With r²SCAN+rVV10, we obtain for Al5AgTi (space group Cm, No. 8) an average volume per atom of 16 Å³/atom.
With r2SCAN, we obtain for AgLiCs2Br4 (space group P4mm, No. 99) an average volume per atom of 35 Å³/atom.
With PET-MAD-S 1.6+D3(BJ) (machine-learned potential), we obtain for VNb2TaS10 (space group Pm, No. 6) an average volume per atom of 27 Å³/atom.
Calculations on LiRbTe (space group P4/nmm, No. 129) with LDA yield an average volume per atom of 30 Å³/atom.
Calculations on Y2Zn6Ge3 (space group P-62m) with PET-MAD-S 1.6 (machine-learned potential) yield an average volume per atom of 18 Å³/atom.
Calculations on BiLaKCsSe4 (space group P2/m, No. 10) with LAK yield an average volume per atom of 35 Å³/atom.
Calculations on Ta3Al2 (space group P4/mbm) with r2SCAN yield an average volume per atom of 17 Å³/atom.
With r2SCAN, we obtain for Cu2YO4 (space group I41/a, No. 88) an average volume per atom of 11 Å³/atom.
With PET-MAD-S 1.6 (machine-learned potential), we obtain for SnHg2SiP4 (space group Ama2, No. 40) an average volume per atom of 23 Å³/atom.
With PET-OMAD-S (machine-learned potential), we obtain for Ta2Ru3IrAl2 (space group P4mm) an average volume per atom of 14 Å³/atom.
With PBEsol, we obtain for LaAg2Al2 (space group Fmmm) an average volume per atom of 21 Å³/atom.
Experiment gives InAs (F-43m) a volume of 27.79 Å³/atom (diffraction). Calculations on indium(III) arsenide (space group P42/mnm, No. 136) with r2SCAN yield an average volume per atom of 30 Å³/atom.